GaAlO₃ [R3̄], (0001) plane strained biaxially by -1.6% by GGA-PBE -> perpendicular strain ε⊥ along the (0001) normal 0.953 %
PbCd2F6 [I4/mmm], +3% biaxial strain in the (001) plane by GGA-PBE -> average in-plane normal stress (+ tensile, − compressive) 4.141 GPa
As₂Se₃, two-dimensional crystal by GGA-PBEsol -> unit-cell parameter a 3.717 Å, length of lattice vector b 9.396 Å, average nearest-neighbor distance 2.514 Å, separation of the outermost nuclei along the surface normal 5.655 Å
MnMoN₂ [P6̄m2] by MACE-MPA-0 (machine-learned potential) (remark: not the ground state) -> lowest zone-center optical phonon frequency (negative if imaginary) 184.5 cm⁻¹
LiNi₂P₂O₈ [P2₁/c] by r²SCAN -> largest atomic spin magnetic moment 1.490 μ_B
CdZnSSe [P3m1], at p = 6 GPa by PBE+D3(BJ) (remark: without LO-TO splitting) -> highest-frequency Γ mode without LO–TO splitting 314 cm⁻¹
PbNb2O6 [R3], +0.5% biaxial strain in the (0001) plane by r²SCAN (remark: doubtful) -> CBM effective mass 5.32 m0
TiNbCo₄ [R3̄m] by r²SCAN -> unit-cell edge length c 22.95 Å, theoretical density 8.593 g/cm3, average nearest-neighbor distance 2.443 Å
zinc-blende AlP [F4̄3m], strained +2.25% in shear between [110] and [001] by PBE+D3 -> harmonic average of the effective mass of holes over crystal directions 0.370 m0
Tm₅DyMn₆Si₆ [Imm2] by GGA-PBE -> average volume per atom 17.8 A^3/atom
In5P2As3 [Imm2], +2% biaxial strain in the (010) plane, other dimensions held by GGA-PBE -> average nearest-neighbor distance 2.649 Å, minimum distance from In to its nearest neighbors 2.616 Å, maximum first-shell In–neighbour separation r_max 2.705 Å
C15 ZrFe2 [Fd-3m] by r²SCAN -> average volume per atom 14.9 A^3/atom [experiment: volume = 14.83 Å³/atom (diffraction)]
ordered ZnSe₀.₄Te₀.₆ [Cm] by GGA-PBEsol -> average volume per atom 25.6 A^3/atom
InTl₃C₃ [P6̄m2] by PW91 -> electronic DOS in a window of about ±0.2 eV centered on the Fermi energy 0.190 states/eV per atom
InB₂N₂P [Amm2] by PBE0 -> calculated band gap 2.13 eV
L12 Ni3Fe [Pm-3m] by GGA-PBEsol -> electronic DOS in a window of about ±0.2 eV centered on the Fermi energy 0.748 states/eV per atom, average band velocity magnitude at EF 3.184 10⁵ m/s, spin polarization near the Fermi level -59.90 %, largest atomic spin magnetic moment 2.832 μ_B [experiment: ordered moment = 2.97 μB (Cu3Au type, for Fe, ordered, neutron diffraction)]